Simulation summary

At the r²SCAN+D3(BJ) level, HfI₆K₂ (R3̄) shows a volume of 41.2 Å³/atom. At the r²SCAN level, Hg₂MgSe₈Zn₅ (P3m1) shows a volume of 24.8 Å³/atom. According to r²SCAN, TiPd (P4/mmm) has a volume of 15.6 Å³/atom. Experimentally, TiPd (Pm-3m) has a volume of 16.08 Å³/atom (diffraction). According to GGA-PBEsol, ZnZr₅ (P4/mmm) has a volume of 20.9 Å³/atom. At the r²SCAN-L level, NbPtRhRu (Pmmm) shows a volume of 15.0 Å³/atom. According to PET-OMat-S (machine-learned potential), InAlB2N4 (Pmm2) has a volume of 9.2 Å³/atom. According to PET-OMat-S+D3(BJ) (machine-learned potential), arsenic selenide (Pnma) has a volume of 23.7 Å³/atom. As measured, As2Se3 (P21/c) has a volume of 25.93 Å³/atom (diffraction). At the r²SCAN level, Nb3Mn2Ag (P4/mmm) shows a volume of 15.5 Å³/atom. According to HSE, CuK₄P₂S₈ (P1̄) has a volume of 27.3 Å³/atom. According to optB88-vdW, B11 AgTi (P4/nmm) has a volume of 17.2 Å³/atom. When AgTi (P4/mmm) is measured, the volume is 17.17 Å³/atom (diffraction). At the vdW-DF-C09 level, Pt₃Rh (Pm3̄m) (2 GPa) shows a volume of 14.7 Å³/atom. According to rev-vdW-DF2, GaBNAs (P-6m2) (-1% biaxial strain in the (0001) plane) has a volume of 16.0 Å³/atom. At the GGA-PBEsol level, CaO₆Sb₂Sn (R3) shows a volume of 15.7 Å³/atom. According to PET-OMAD-S+D3(BJ) (machine-learned potential), GeHf₂N₄ (I4̄2d) (+1.2% uniaxial deformation along [001]) has a volume of 12.3 Å³/atom. According to GGA-PBEsol, BaBiHMg (P3m1) has a volume of 25.5 Å³/atom. According to HSE, Ca₄ClHN₂ (R3̄m) has a volume of 17.5 Å³/atom. According to r²SCAN, AgCr2BiCl8 (I422) (remark: not the ground state) has a volume of 23.6 Å³/atom. According to GGA-PBEsol, Pb₃S₄Sr (R3̄m) has a volume of 26.0 Å³/atom. According to AM05, AgBr₆GeTl (P312) has a volume of 33.2 Å³/atom. At the rVV10 level, nickel gallium sulfide (C2/m) shows a volume of 20.1 Å³/atom. At the optB88-vdW level, V₃W₅ (Im3̄m) shows a volume of 15.0 Å³/atom. At the PET-OMAD-S (machine-learned potential) level, InSi₂SrZn (Imm2) shows a volume of 21.1 Å³/atom. According to Stillinger-Weber (force field), Zn4Se3Te (I-42m) has a volume of 24.3 Å³/atom. According to GGA-PBEsol, C₄SiTaZr₂ (P3m1) (biaxially strained by -1.5% in the (112̄0) plane) has a volume of 13.8 Å³/atom.